Computed values

formula, symmetry, case, functional, remark, result, experimental value
α-Sn, Fd-3m, -, LAK, -, "isotropic Poisson ratio (VRH) 0.229; empirically estimated Vickers hardness 3.556 GPa; longitudinal sound speed in the polycrystalline material 3.595 km/s; speed of sound (shear waves, polycrystal) 2.132 km/s; Debye temperature Θ_D from the average sound velocity 209.0 K", "Debye temperature 210 K (gray, calorimetric, low-temperature limit); Sn (I41/amd): Poisson's ratio 0.34 (298 K), longitudinal speed of sound 3.32 km/s (polycrystal, 295 K), transverse speed of sound 1.67 km/s (298 K); Sn (body-centred tetragonal, I41/amd): Knoop hardness 7 kgf/mm²"
ordered MnCd₀.₅Zn₀.₅O₂, "P4/mmm, No. 123", -, SevenNet-l3i5 (machine-learned potential), not the ground state, bulk elastic modulus 152 GPa, -
calcium gold zirconium sulfide CaAu₂ZrS₄, "Pc, No. 7", -, PBEsol, -, E_f -1.03 eV atom⁻¹, -
tantalum tungsten nitride TaW₅N₆, "P3m1, No. 156", same cell size and shape as TaNb₅N₆, PBEsol, -, computed bandgap energy 0.00 eV, -
ordered In₀.₅Al₀.₅P₀.₅Sb₀.₅, "Pmm2, No. 25", +2% (001) biaxial strain, GW (G0W0 from PBE), -, computed lowest direct band-gap energy E_dir 0.659 eV, -
Ru₄GePb, "P-6, No. 174", -, PBE, -, magnetic moment per atom 0.10 μB/atom, -
SnSSe, "Cm, No. 8", uniaxial strain ∥ [010]: +2%, PBE+D3(BJ), -, largest Sn–ligand distance in the first coordination shell 2.730 angstrom, -
hafnium platinum sulfide HfPtS₄, "P2/m, No. 10", -2.4% (100) biaxial strain, rev-vdW-DF2, -, E_strain 11.44 meV atom⁻¹; average in-plane stress (σ_xx + σ_yy)/2 (tensile > 0) -3.708 GPa, -
MgCdZnO3, Cm, +1% biaxial strain in the (001) plane, LDA, -, conduction-band effective mass 0.16 mₑ, -
Al4P3As, Amm2, -, PBE+D2, -, conduction-band effective mass 0.31 mₑ, -
Co, Fm-3m, -, PBEsol, -, atomic volume 10.4 Å³/atom, "volume 11.13 Å³/atom (291 K, diffraction)"
Mg₃Sb₂P₄, "P-43m, No. 215", -, MACE-MPA-0 (machine-learned potential), -, atomic volume 25.5 Å³/atom, -
Y₂TaAsO₈, "Cm, No. 8", "under biaxial strain of -3% in the (100) plane, other dimensions fixed", PBE, -, conduction-band effective mass 1.59 mₑ, -
ZrNCl, -, "two-dimensional (2D) nanosheet, biaxially strained in plane by +1.2%", PBEsol, -, valence band maximum below the vacuum level 6.53 eV, -
ordered In₀.₅Ga₀.₅P₀.₇₅Sb₀.₂₅, "Amm2, No. 38", +2% (010) biaxial strain, PBEsol, -, a-axis lattice constant 4.167 angstrom; unit-cell edge length b 8.162 angstrom; cell length c 11.95 angstrom; density 4.769 g cm⁻³; average nearest-neighbour interatomic distance 2.483 angstrom; minimum first-shell coordination distance d_min of P 2.407 angstrom, -
sodium tin sulfide NaSnS₂, "Fd-3m, No. 227", -, SevenNet-l3i5 (machine-learned potential), -, atomic volume 22.6 Å³/atom, -
W2SSe3, -, sheet, GLLB-SC, -, computed bandgap energy 2.13 eV, -
mercury zinc oxide HgZn₆O₇, "C2/m, No. 12", -, PBE, -, average of the 6 shortest interatomic distances from the Hg site 2.472 angstrom, -
barium silicide Ba₂Si₃, "Imm2, No. 44", -, MACE-MPA-0 (machine-learned potential), -, "G_VRH 16.43 GPa; E_VRH 42.94 GPa; isotropic Poisson ratio (VRH) 0.306; longitudinal sound speed in the polycrystalline material 3.868 km/s; speed of sound (shear waves, polycrystal) 2.043 km/s; Debye temperature Θ_D from the average sound velocity 218.2 K", -
CoAg₃ intermetallic, "Pmm2, No. 25", -, PET-OMat-S (machine-learned potential), -, bulk elastic modulus 101 GPa, -
IrNi3Si4, Pm, -, GFN1-xTB (tight binding), doubtful: it relaxed to a cell whose proportions differ from the given one's by over 8%, "G_VRH 41.28 GPa; E_VRH 110.2 GPa; isotropic Poisson ratio (VRH) 0.335; longitudinal sound speed in the polycrystalline material 4.870 km/s; speed of sound (shear waves, polycrystal) 2.426 km/s; Debye temperature Θ_D from the average sound velocity 334.5 K", -
CoRhAl₆ intermetallic, "P-6m2, No. 187", -, PBEsol, -, D(E) averaged from about 0.2 eV below to about 0.2 eV above E_F 0.200 states/eV per atom, -
ordered Hf₀.₂₅Zr₀.₇₅C, "C2/m, No. 12", -, PBE, -, D(E) averaged from about 0.2 eV below to about 0.2 eV above E_F 0.147 states/eV per atom, -
β′-AgZn, -, -, PBE, -, atomic volume 16.0 Å³/atom, volume 15.72 Å³/atom (diffraction)